Q: What does DFT-r2SCAN give for La3Y5Bi4As2Te2 [Cm]?
A: The ΔEf is -1.5 eV/atom.

Task: estimate the HISS result for Y at the Sc position in ScBr2I [C2/m] (substitution level 1/8).
Answer: computed largest energy gap near the Fermi level 4.147 eV and computed highest occupied to lowest unoccupied eigenvalue gap 4.147 eV

Task: estimate the DFT-PBEsol result for Lu at the Te position in β-tellurium(VI) oxide (12.5% Lu-doped).
Answer: net spin magnetisation per cell 3 Bohr magnetons and largest atomic spin magnetic moment 0.256 Bohr magnetons

Q: What does DFT-HSE06 give for dysprosium oxide chloride (DyOCl) [P4/nmm]?
A: The total magnetic moment per atom is 1.7 μB per atom.
Experimentally, DyOCl (P4/nmm) has a saturation moment per atom of 3.067 μB (tetragonal PbFCl-type, single crystal, in a saturating field, along a, 2 K, magnetometry).

Task: estimate the DFT-HSE06 result for Pd at the Ru position in LaRuSi2 [P2_1/m] (substitution level 1/8).
Answer: substitution energy E_sub -0.1 eV

Q: What does DFT (LDA) give for Se at the S position in BaMgS2O8 [R-3] (substitution level 1/8) (remark: doubtful: it includes the strain energy of another functional's geometry)?
A: The substitution energy E_sub is 3.9 eV.

Q: What does HISS give for Te at the At position (site 1 of 4) in CdAt3 [C2] (substitution level 1/24)?
A: The computed highest occupied to lowest unoccupied eigenvalue gap is 1.554 eV, the net spin magnetisation per cell is 1 Bohr magnetons and the largest atomic spin magnetic moment is 0.546 Bohr magnetons.

Q: What does r2SCAN+SOC give for Mo2AlC [R3m]?
A: The ΔEf is -0.2 eV/atom.

Task: estimate the vdW-DF-C09 result for the (100) surface plane of ZrIr2In [I4/mmm] (film 4.3 angstroms in thickness) (remark: doubtful).
Answer: density of states within about 0.2 eV of the Fermi energy 0.671 states/eV per atom

Task: estimate the DFT-r2SCAN result for Zn2VO4 [Fd-3m].
Answer: average volume per atom 11 Å^3/atom

Q: What does DFT-HSE06 give for CsAsH [C2/m]?
A: The computed min. direct gap is 1.531 eV and the harmonic mean of the directional hole effective masses is 0.569 m_0.

Q: What does optB88-vdW give for a sheet of Ge2SnF8 [C2/m] (2 layers)?
A: The harmonic mean of the directional hole effective masses is 2.662 m_0.

Q: What does DFT-HSE06 give for AlZn5SeTe5 [P1] (short dopant–dopant distance)?
A: The computed largest energy gap near the Fermi level is 1.719 eV and the computed highest occupied to lowest unoccupied eigenvalue gap is 1.719 eV.

Q: What does DFT-r2SCAN give for Ta substituting for Hf in Cu2HfP2 [P-3m1] (1 in 6)?
A: The substitution energy E_sub is 2.1 eV.

Q: What does vdW-DF give for ScIrCoIn [F-43m]?
A: The density of states within about 0.2 eV of the Fermi energy is 0.416 states/eV per atom and the average vF is 2.958 10⁵ m/s.

Task: estimate the DFT-r2SCAN result for the (001) surface plane of MgScGa [Pnma] (film 4.1 angstroms in thickness).
Answer: density of states within about 0.2 eV of the Fermi energy 1.153 states/eV per atom

Q: What does DFT-HSE06 give for the (010) surface plane of TiSn2 [Fddd] (film 4.8 angstroms in thickness)?
A: The E_vac − EF is 3.8 eV.

Task: estimate the DFT-r2SCAN result for Se substituting for Br (site 1 of 2) in Cs4AuBr3 [Cmmm] (1 in 12).
Answer: net spin magnetisation per cell 1 Bohr magnetons

Task: estimate the DFT (LDA) result for Mn at the Ge position in wurtzite-derived magnesium germanium nitride (substitution level 1/8).
Answer: net spin magnetisation per cell 3 Bohr magnetons and largest atomic spin magnetic moment 2.575 Bohr magnetons

Q: What does WC give for the (110) surface plane of CaLa [P4/nmm] (film 7.9 angstroms in thickness) (remark: doubtful: it includes the strain energy of another functional's geometry)?
A: The γ_surf is 0.8 J/m^2.

Q: What does DFT-PBEsol give for the (010) surface plane of In4GaAs3Sb2 [Cm] (film 6.6 angstroms in thickness)?
A: The conduction band minimum below the vacuum level is 4.6 eV.

Task: estimate the PET-OMat-S (machine-learned potential) result for Cd substituting for B in NaBTiO4 [I-4] (1 in 5).
Answer: substitution energy E_sub 5.2 eV

Task: estimate the DFT (LDA) result for the (101) surface plane of MgIn2Po4 [I-42m] (film 11.4 angstroms in thickness).
Answer: valence band maximum below the vacuum level 4.9 eV

Task: estimate the PET-OMAD-S (machine-learned potential) result for a neutral Se vacancy (next to 3 Cd and 1 Zn) in Cd3ZnSSe3 [Amm2] (32-atom supercell, elemental reference states).
Answer: defect formation enthalpy ΔHf 2.5 eV

Q: What does DFT-r2SCAN give for Li2MgIn [Fm-3m]?
A: The average volume per atom is 19 Å^3/atom.

Q: What does DFT (LDA) give for TiVZn4 [P4/mmm] (remark: doubtful: it includes the strain energy of another functional's geometry)?
A: The ΔEf is -0.1 eV/atom.

Task: estimate the DFT-r2SCAN result for GdLuNi4Al10 [C2/m].
Answer: total magnetic moment per atom 0.4 μB per atom

Q: What does DFT-PBEsol give for the (100) surface plane of BaPd2Ag4 [I4/mmm] (film 7.0 angstroms in thickness)?
A: The γ_surf is 0.9 J/m^2.

Task: estimate the vdW-DF2 result for a neutral Al vacancy in NpAl3 [Pm-3m] (Al-rich limit, 32-atom supercell) (remark: doubtful: it includes the strain energy of another functional's geometry).
Answer: defect formation enthalpy ΔHf 1.9 eV

Q: What does DFT-r2SCAN give for La at the Ca position in CaCu2O3 [Pmmn] (substitution level 1/8) (remark: doubtful)?
A: The substitution energy E_sub is -1.5 eV.

Task: estimate the r2SCAN+SOC result for the (100) surface plane of LaPtAuSi2 [P4/nmm] (film 8.6 angstroms in thickness).
Answer: density of states within about 0.2 eV of the Fermi energy 0.534 states/eV per atom

Task: estimate the DFT-PBEsol result for the (100) surface of VNi2Ga [I4/mmm] (5.9 Å film).
Answer: computed electronic band gap 0.0 eV